Calculated properties

LiFeSe2O8 (C2/m, No. 12) by PBE+U => atomic volume 13.2 Å³/atom
Ge2Si9C (P3m1, No. 156), +0.8% (0001) biaxial strain by PBE+D3 => atomic volume 19.5 Å³/atom
Ge2Ga2O5 (P-3m1) by LDA => calculated direct band gap 0.909 eV
LaYAl2O6 (I-42m, No. 121) by HSE06@PBE => calculated E_gap 5.46 eV
ordered In0.25Ga0.5Sc0.25N (P-42m, No. 111) by B3LYP => calculated E_gap 3.41 eV
ZnSiN2 (R3m, No. 160) by HSE06@PBE => calculated E_gap 2.03 eV
InScAl2Sb4 (Pmm2) by revPBE => ΔHf -0.23 eV/atom
W2B (I4/mcm), -2% biaxial strain in the (001) plane by PBE => relative change in the (001) interplanar spacing 1.977 %
ordered MgSn0.5Si0.5N2 (C2, No. 5), under 16 GPa by GLLB-SC => calculated E_gap 4.65 eV
Ba3Au2 (R-3, No. 148), under 3 GPa by PET-OMat-S (machine-learned potential) => atomic volume 35.1 Å³/atom
Ti3SiO8 (Cmmm, No. 65), +3.6% shear, axes [010] and [100] by r2SCAN => calculated E_gap 2.04 eV
CoAl6 (I4/mmm) by PBE => atomic volume 15.0 Å³/atom
TiNbGe2Si2 (C2, No. 5), +1.6% (100) biaxial strain, out-of-plane dimension fixed by PBEsol => electronic DOS in a window of about ±0.2 eV centered on the Fermi energy 0.317 states/eV per atom
LuBiAl2O6 (Fm-3m), at 9 GPa by PBEsol => calculated E_gap 2.59 eV
Pb2SrCl6 (I4/mmm, No. 139) by PBE => lowest zone-centre optic mode frequency (negative when imaginary) -55.27 cm-1
CoNi3Si8 (Pm-3m, No. 221), -1% (111) biaxial strain by GFN1-xTB (tight binding) => energy difference ΔE with respect to the unstrained lattice 1.026 meV/atom, average in-plane normal stress (+ tensile, − compressive) -1.279 GPa
MnFeCo2Ni4 (Pmm2, No. 25), +1% axial strain in the [001] direction by PBEsol => unit cell dimension a 3.464 Å, b-axis lattice constant 3.480 Å, unit-cell edge length c 7.061 Å, theoretical density 9.041 g cm⁻³, ⟨dNN⟩ 2.451 Å, minimum first-shell distance around Co 2.450 Å
SnSb2Te4, freestanding sheet, in-plane εxx = εyy = -0.8% by PBE+SOC => electron affinity χ 4.36 eV
Sr2CuCoO6 (P4/mmm, No. 123), -2% axial strain in the [100] direction by PBEsol => atomic volume 11.0 Å³/atom
HfTi2N3 (P-3m1, No. 164), +1.6% (11-20) biaxial strain by PBEsol => relative change in the (11-20) interplanar spacing -0.981 %
SnGeSi10 (Cm) by PBE => calculated E_gap 0.29 eV
Cd2BeS2Se (P3m1, No. 156) by PBE => ΔHf -0.60 eV/atom
Ba2Fe2OS2F2 (I4/mmm), -3.6% uniaxial strain along [001], other dimensions held by PBEsol => highest spin moment of any atom 3.218 Bohr magnetons, energy difference ΔE with respect to the unstrained lattice 7.867 meV/atom, tension-positive uniaxial stress -3.941 GPa
Cd2Zn2S3Se (P3m1), +1% biaxial strain in the (0001) plane by B3LYP => calculated E_gap 2.20 eV
ordered Ta0.25Nb0.75P (C2, No. 5), +0.75% axial strain in the [100] direction by r2SCAN => atomic volume 15.9 Å³/atom
RbLaCuO3 (Imm2, No. 44), under 6 GPa by MACE-MPA-0 (machine-learned potential) => atomic volume 15.1 Å³/atom
Ba3Ti2SnO9 (P4/mmm, No. 123), under 12 GPa by PBEsol (remark: doubtful) => hole effective mass mh* harmonically averaged over directions 1.313 m_0
GaAlO3 (R-3, No. 148), under 3 GPa by HSE06@PBE => calculated direct band gap 6.109 eV [experiment: GaAlO3 (alloy, R-3c): band gap 6.45 eV (film, XPS energy-loss onset)]
TiSi2O6 (C222, No. 21), under 2 GPa by rev-vdW-DF2 => atomic volume 15.5 Å³/atom
TaRu2Al (P4/mmm, No. 123), +1.8% shear, axes [100] and [001] by PET-OMat-S (machine-learned potential) => energy difference ΔE with respect to the unstrained lattice 1.586 meV/atom, shearing stress (τ) 1.876 GPa
Nb3MoO8 (Cmmm) by HSEsol => magnetic moment per atom 0.25 μB per atom
anatase HfO2 (I41/amd) by PBEsol (remark: doubtful: it includes the strain energy of another functional's geometry) => E − E_fluorite -24.44 meV/atom